Crystal  Symmetry  Case  Functional  Remark  Result  measured
monoclinic ZnNbVO6  Cm, No. 8  +1% strain applied along the [100] axis  HSE06  -  computed smallest direct gap 4.069 eV; energy relative to the unstrained cell 0.628 meV/atom; uniaxial stress, positive in tension 1.334 GPa  -
monoclinic ordered Hf0.5Ti0.5SnS4  C2/m, No. 12  ε_biax = +2.4% in the (001) plane  r²SCAN  -  computed smallest direct gap 0.304 eV  -
tetragonal NaTaF6  P42/mcm, No. 132  -  GLLB-SC  -  computed smallest direct gap 10.03 eV  -
monoclinic ZrTeSe4  C2/m, No. 12  ε_biax = +3% in the (100) plane  HSE06+D3  -  computed smallest direct gap 0.936 eV; hole mass (harmonic mean over directions) 0.197 m_e; energy relative to the unstrained cell 17.01 meV/atom; mean in-plane stress, positive in tension 3.248 GPa  -
orthorhombic AgAlSe2  Pna21, No. 33  cell parameters taken from AgAlS2  DD-RSH-CAM  doubtful: a control may not isolate what it is meant to, or may not be quite as described  computed smallest direct gap 3.464 eV  unstrained AgAlSe2 (I-42d): band gap = 2.55 eV
trigonal ordered Ga0.875Al0.125Se0.625S0.375  P3m1, No. 156  external pressure of 2 GPa  rev-vdW-DF2  -  computed smallest direct gap 1.073 eV  -
orthorhombic BaAu2HfSe4  I222, No. 23  cell parameters taken from BaAg2HfSe4  HSE06  -  computed smallest direct gap 1.771 eV  -
monoclinic YScTl2Se4  P2/m, No. 10  -  PBEsol  -  computed smallest direct gap 0.568 eV  -